Computed values

According to r2SCAN+rVV10, tetragonal ordered KMg0.5Zn0.5HF2 (space group I4/mmm) has a volume of 12.8 Å³ per atom.

At the r2SCAN+rVV10 level, tetragonal KTlIn2Se4 (potassium thallium indium selenide) (space group I422) shows a volume of 27.8 Å³ per atom.

According to r2SCAN+rVV10, Hg4Sn23 (space group I-43m) has a volume of 32.4 Å³ per atom.

At the DFT-r2SCAN level, tetragonal K3BaHf2W2O12 (space group P-4m2) shows a volume of 13.2 Å³ per atom.

At the r2SCAN+rVV10 level, CaSnN2 (space group R-3m) shows a volume of 13.0 Å³ per atom.

According to DFT-r2SCAN, A-Nd2O3 has a volume of 15.5 Å³ per atom. Experiment gives Nd2O3 (P321) a volume of 15.35 Å³/atom (diffraction).

According to r2SCAN+rVV10, monoclinic TlSn2Br5 (thallium tin bromide) (space group P2_1/c) has a volume of 31.2 Å³ per atom.

At the DFT-r2SCAN level, orthorhombic BaOsIrB2 (barium osmium iridium boride) (space group Cccm) shows a volume of 18.1 Å³ per atom.

At the r2SCAN+rVV10 level, cubic ordered Cs2Si2Te1.5Se3.5 (space group P2_13) shows a volume of 37.9 Å³ per atom.

According to DFT-r2SCAN, tetragonal ordered Sn0.75Ge0.25 (space group P-4) has a volume of 33.0 Å³ per atom.

At the r2SCAN+rVV10 level, BiZn4Sb7O16 (space group P1) shows a volume of 15.2 Å³ per atom.

At the optB86b-vdW level, orthorhombic HfBeSi (hafnium beryllium silicide) (space group Pmmm) shows a volume of 14.1 Å³ per atom.

At the DFT-r2SCAN level, tetragonal Zr2CoGa8 intermetallic (space group P4/mmm) shows a volume of 16.3 Å³ per atom.

At the r2SCAN+U level, rhombohedral Cr9O14 (chromium oxide) (space group R32) shows a volume of 10.6 Å³ per atom.

According to DFT-r2SCAN, tetragonal BeInCl2 (beryllium indium chloride) (space group P-4m2) has a volume of 24.4 Å³ per atom.

According to DFT-r2SCAN, monoclinic LaPdAuO4 (lanthanum palladium gold oxide) (space group C2/c) has a volume of 13.6 Å³ per atom.

According to DFT-r2SCAN, trigonal Cu3Ga3Al intermetallic (space group P3m1) has a volume of 15.0 Å³ per atom.

At the DFT-r2SCAN level, Ti2Co4BeSi (space group I41/amd) shows a volume of 11.3 Å³ per atom.

According to DFT-HSE06, tetragonal Al2SiTe (space group I-42d) has a volume of 26.4 Å³ per atom.

According to DFT-r2SCAN, Pt6Sn2B (space group Fm-3m) has a volume of 15.8 Å³ per atom.

According to r2SCAN+rVV10, rhombohedral ScSbO3 (space group R3m) has a volume of 14.6 Å³ per atom.

At the DFT-r2SCAN level, RbHgCd2Te3 (space group P42/mnm) shows a volume of 37.2 Å³ per atom.

According to DFT-r2SCAN, tetragonal In2SiTe (space group I-42d) has a volume of 31.9 Å³ per atom.

At the DFT-r2SCAN level, hexagonal Ta2CP (space group P6_3/mmc) shows a volume of 13.5 Å³ per atom.